Calculated properties

With DFT (r2SCAN), we obtain for hexagonal-diamond germanium (+1% uniaxial strain along [1-100]) (remark: without LO-TO splitting) a maximum zone-center phonon frequency (no LO-TO splitting) of 294 1/cm. When unstrained Ge (4-layer polytype, P63/mmc) is measured, the highest zone-centre phonon is 299 cm⁻¹ (powder, Raman).